Simulation summary

At the GGA-PBEsol level, a slab model of the (010) surface of Al7Ga2W2 (ca. 12 Å thick, in the ordered crystal's own setting, outermost Ga sites occupied by Cd) shows a work function of 3.6 eV.
At the r²SCAN level, a slab model of the (10-10) surface of BiCa (≈13-Å-thick layer) (remark: doubtful) shows a work function of 2.7 eV.
At the r²SCAN level, the (1 0 0) surface of La7Sr (space group No. 71) (d_slab = 9.2 Å) shows a work function of 2.8 eV.
According to r2SCAN+SOC, the (11-20) surface of ordered YTe0.5S0.5 (space group No. 194) (d_slab = 6.0 Å) has a work function of 2.8 eV.
According to GGA-PBEsol, the (110) surface of Ba2YOsO6 (space group Fm-3m) (8.8 Å film) (remark: not the ground state; doubtful) has a work function of 3.3 eV.
At the GGA-PBEsol level, the (1 1 0) surface of Pd3Se (space group No. 82) (d_slab = 14.3 Å) shows a work function of 4.7 eV.
At the r²SCAN level, a slab model of the (110) surface of Ti2CrTe4 (ca. 7 Å thick, in the ordered crystal's own setting, outermost Te sites occupied by Se) (remark: doubtful) shows a work function of 4.8 eV.
According to GGA-PBEsol, the (100) surface of BaIrRhP2 (space group I-4m2) (7.8 Å film) (remark: doubtful: the cells may differ in a second way, such as a distortion that only some of them made, so their differences needn't come from the stated change) has a work function of 3.9 eV.
According to r²SCAN, the (11-20) surface of IrNaS2 (space group No. 164) (d_slab = 3.6 Å) (remark: doubtful) has a work function of 4.7 eV.
At the r²SCAN level, the (1 0 0) surface of In3Zn2 (space group No. 127) (d_slab = 10.8 Å) shows a work function of 4.2 eV.
According to GGA-PBEsol, the (0 0 1) surface of Li-aegirine (FeLiSi2O6) (space group No. 15) (d_slab = 9.9 Å) (remark: not the ground state) has a work function of 6.0 eV.
According to r2SCAN+rVV10, the (1 1 0) surface of HgPt (space group No. 123) (d_slab = 12.6 Å) has a work function of 4.8 eV.
According to r²SCAN, the (0 0 1) surface of AlAu2 (space group No. 62) (d_slab = 4.4 Å) has a work function of 4.8 eV.
According to GGA-PBEsol, the (1 1 0) surface of CaF2-type FeSi2 (d_slab = 7.6 Å) has a work function of 4.9 eV. Measurements on FeSi2 (Cmce) find a work function of 4.7 eV (film, ultraviolet photoelectron spectroscopy).
According to r²SCAN, the (0 1 0) surface of NiCoB (space group No. 43) (d_slab = 9.2 Å) has a work function of 5.3 eV.
According to optB88-vdW, an atomically thin sheet of ZrHfS2Te2 (space group No. 10) (1 ML) has a work function of 5.2 eV.